Calculated properties

Formula & Symmetry & Case & Theory & Remark & Result & experiment \\
\hline
Bi4V2O11 & P-1, #2 & point defect O(i)×, supercell size: 34 atoms & DFT-PBEsol & - & computed widest gap in the density of states around EF 1.883 eV; computed energy of the lowest unoccupied state relative to the highest occupied state 1.883 eV & - \\
Ge3Si13 & Pmm2 & - & GFN1-xTB (tight binding) & - & computed widest gap in the density of states around EF 0.210 eV; computed energy of the lowest unoccupied state relative to the highest occupied state 0.210 eV & - \\
MgCN2 & R-3m & Ga substituting for Mg, 6.25% Ga & DFT (LDA) & - & computed widest gap in the density of states around EF 2.238 eV; computed energy of the lowest unoccupied state relative to the highest occupied state 0.032 eV & - \\
chalcopyrite copper aluminum telluride & - & - & DFT-PBEsol & - & computed widest gap in the density of states around EF 1.141 eV; computed energy of the lowest unoccupied state relative to the highest occupied state 1.141 eV & band gap = 2.06 eV \\
ZrCl2I2 & P2/c, #13 & point defect S(Cl), 1 out of 12 & HSE06+D3(BJ) & - & computed widest gap in the density of states around EF 1.474 eV; computed energy of the lowest unoccupied state relative to the highest occupied state 1.348 eV; total spin moment ms of the cell 1 Bohr magnetons; largest local magnetic moment (spin contribution) 0.401 Bohr magnetons & - \\
CdCN2 (cadmium carbodiimide) & R-3m, #166 & point defect Mn(Cd), 1 out of 13 & DFT-HSE06 & - & computed widest gap in the density of states around EF 3.312 eV; computed energy of the lowest unoccupied state relative to the highest occupied state 3.312 eV; total spin moment ms of the cell 5 Bohr magnetons; largest local magnetic moment (spin contribution) 4.468 Bohr magnetons & - \\
B-tantalum(V) oxide & C2/c, #15 & point defect O(i)×, supercell size: 28 atoms & DFT-HSE06 & - & computed widest gap in the density of states around EF 4.411 eV; computed energy of the lowest unoccupied state relative to the highest occupied state 4.411 eV & undoped Ta2O5 (phase not stated): band gap = 4.2 eV (300 K) \\
Ca2B2SiO7 & P-421m & Y substituting for Ca, 1 in 8 & DFT-r2SCAN & doubtful: the cell isn't fully relaxed & computed widest gap in the density of states around EF 5.647 eV; computed energy of the lowest unoccupied state relative to the highest occupied state 0.499 eV & - \\
thortveitite (scandium pyrosilicate) & C2/m, #12 & vanadium atom occupying a scandium lattice site, 1 out of 8 & r2SCAN+rVV10 & doubtful & computed widest gap in the density of states around EF 2.090 eV & - \\
Al2SiO5 & Pnnm, #58 & point defect Hg(Al) (5-fold site), 1 out of 8 & DFT-HSE06 & - & computed widest gap in the density of states around EF 3.402 eV; computed energy of the lowest unoccupied state relative to the highest occupied state 1.736 eV; total spin moment ms of the cell 1 Bohr magnetons; largest local magnetic moment (spin contribution) 0.313 Bohr magnetons & undoped Al2SiO5 (andalusite, Pnnm): band gap = 9.2 eV (300 K, normal-incidence specular reflectance) \\
SnAt2 & - & point defect In(Sn) in a sheet, 1 out of 12 & DFT-PBEsol & - & computed widest gap in the density of states around EF 0.746 eV; computed energy of the lowest unoccupied state relative to the highest occupied state 0.128 eV & - \\
3R beta-CuCNS & - & - & mBEEF & - & computed widest gap in the density of states around EF 2.539 eV; computed energy of the lowest unoccupied state relative to the highest occupied state 2.539 eV & band gap = 3.6 eV (beta, hexagonal (rhombohedral), powder, UV-visible absorption) \\